Task: estimate the PBE result for SnNiRe2 in Ama2.
Answer: formation energy per atom 0.3 eV per atom

Task: estimate the PET-OMat-S (machine-learned potential) result for Ni5Fe in P-3m1 ([0001] axis strained uniaxially by -1.2%).
Answer: mean atomic volume 11 A^3/atom

Q: What does TPSS give for Si3C2Ge in P3m1?
A: The calculated band gap E_g is 0.0 eV.

Task: estimate the PBE result for Ag2Lu in I4/mmm.
Answer: N(E) within ~0.2 eV of E_F 0.378 states/eV per atom and mean Fermi speed 6.375 10⁵ m/s

Task: estimate the LDA result for Pd2Pt2GeSi in Cm.
Answer: calculated band gap E_g 0.0 eV

Q: What does PBEsol give for Ga2Sc3N5 in Immm (at the lattice parameters of Sc3In2N5)?
A: The average nearest-neighbor distance ⟨d_NN⟩ is 2.235 Å and the Ga-site bond length averaged over the 6 nearest neighbours is 2.241 Å.

Task: estimate the LDA result for TiWS3Se in P3m1.
Answer: N(E) within ~0.2 eV of E_F 0.281 states/eV per atom

Task: estimate the r²SCAN result for Co4GeSi3 in R3 (at 12 GPa).
Answer: length of lattice vector a 6.157 Å, c-axis lattice parameter 7.595 Å, theoretical density 7.843 g/cm^3, average nearest-neighbor distance ⟨d_NN⟩ 2.283 Å, minimum distance from Co to its nearest neighbors 2.272 Å and longest Co–X distance (X = first-shell neighbor) 2.716 Å

Q: What does r²SCAN give for PbFeRu2 in Fm-3m (remark: doubtful: it includes the strain energy of another functional's geometry)?
A: The formation energy per atom is 0.3 eV per atom.

Task: estimate the PBE+D3(BJ) result for ReWTa2S8 in Pmm2 (+1% biaxial strain parallel to (010)).
Answer: mean atomic volume 18 A^3/atom

Task: estimate the r²SCAN result for SnGe in P63mc.
Answer: stiffness matrix element C44 29.36 GPa, Poisson's ratio (Hill) 0.233, empirically predicted hardness H_V 5.435 GPa, polycrystalline P-wave velocity 4.314 km s⁻¹, polycrystalline shear wave velocity 2.546 km s⁻¹ and Debye temperature derived from elastic moduli 274.6 K

Q: What does HSE06@PBE give for low quartz (SiO2) (-2.4% biaxial strain parallel to (0001))?
A: The calculated band gap E_g is 7.7 eV.
Experimentally, unstrained SiO2 (hexagonal, P3121) has a band gap of 8.9 eV (direct).

Task: estimate the PBE0@PBE result for CsPbBr3 in I4/mcm.
Answer: calculated band gap E_g 3.0 eV

Task: estimate the rev-vdW-DF2 result for Sn2Si4C5Ge in P3m1 (-1% biaxial strain parallel to (0001)).
Answer: N(E) within ~0.4 eV of E_F 0.149 states/eV per atom, strain-induced change in total energy 3.490 meV atom⁻¹ and half-trace of the in-plane stress tensor (compression negative) -4.009 GPa

Q: What does LDA give for WReMoNbS8 in Pmm2 (-1% biaxial strain parallel to (010))?
A: The mean atomic volume is 16 A^3/atom.

Task: estimate the PBEsol result for ZrCu in Cm.
Answer: formation energy per atom -0.2 eV per atom

Task: estimate the HSE06@PBE result for alpha-SnBaP2O8 (+2.4% strain along the [001] axis, no transverse cell relaxation).
Answer: calculated band gap E_g 5.8 eV
In the lab, unstrained SnBaP2O8 (C2/m) shows an optical gap of 3.65 eV (UV absorption edge, UV-Vis absorption).

Task: estimate the PBEsol result for Ni6CoMn in R-3m (at 8 gigapascals).
Answer: net spin moment 0.9 μB/atom

Q: What does Stillinger-Weber (force field) give for Cd3STe2 in P3m1?
A: The stiffness matrix element C44 is 22.43 GPa, the Poisson's ratio (Hill) is 0.283, the polycrystalline P-wave velocity is 3.765 km s⁻¹, the polycrystalline shear wave velocity is 2.071 km s⁻¹ and the Debye temperature derived from elastic moduli is 219.4 K.

Task: estimate the PBE result for LiNaS2 in P3m1.
Answer: conduction-band effective mass 0.51 m₀

Task: estimate the rev-vdW-DF2 result for B2NP in P-6m2.
Answer: length of lattice vector a 2.920 Å, c-axis lattice parameter 6.647 Å, theoretical density 2.254 g/cm^3 and average nearest-neighbor distance ⟨d_NN⟩ 1.686 Å

Q: What does PBEsol give for Mg2GeSiO6 in Cc (-1.2% biaxial strain parallel to (010))?
A: The strain-induced change in total energy is 2.473 meV atom⁻¹ and the half-trace of the in-plane stress tensor (compression negative) is -2.878 GPa.

Q: What does LDA give for GaAlIn4Se3S3 in Cm (at 1.5 gigapascals)?
A: The mean atomic volume is 22 A^3/atom.

Task: estimate the LDA result for MnSe in P63/mmc.
Answer: Debye temperature derived from elastic moduli 316.8 K
In experiments on MnSe (cubic, Fm-3m), the Debye temperature is 360 K.

Q: What does PBE give for TaYO4 in Cmmm?
A: The m_h* (harmonic average over directions) is 2.428 m₀, the G_H is 78.52 GPa and the polycrystalline Young's modulus (Hill) is 204.4 GPa.
Experiment gives TaYO4 (P2/c) a Young's modulus of 182 GPa (film, nanoindentation).

Task: estimate the GW (G₀W₀@PBE) result for InScN2 in P4/mmm.
Answer: calculated smallest valence-to-conduction band gap at the same k-point 1.125 eV

Task: estimate the PET-OMAD-S (machine-learned potential) result for Mo4Nb3 in C2/m.
Answer: formation energy per atom -0.1 eV per atom

Task: estimate the PBEsol result for SiGe in P3m1 ([0001] axis strained uniaxially by -1%).
Answer: lowest optical-branch frequency at the BZ center (negative for an imaginary mode) 60.60 1/cm

Task: estimate the PBEsol result for a sheet of BiSbS3.
Answer: average nearest-neighbor distance ⟨d_NN⟩ 2.722 Å, height difference Δz between the highest and lowest atoms 6.534 Å, length of lattice vector a 3.922 Å and first-shell ⟨d⟩ at the S site 2.796 Å

Q: What does PBE give for Al2GaCaAs in P3m1 ([0001] axis strained uniaxially by -2%)?
A: The avg. transverse strain ε_T is 0.464 %.

Task: estimate the PBE result for AlPtCoTi in Pmmm (-2.4% biaxial strain parallel to (001)).
Answer: net spin moment 0.2 μB/atom

Task: estimate the PBE result for ZnCaMgO3 in P3m1.
Answer: conduction-band effective mass 0.30 m₀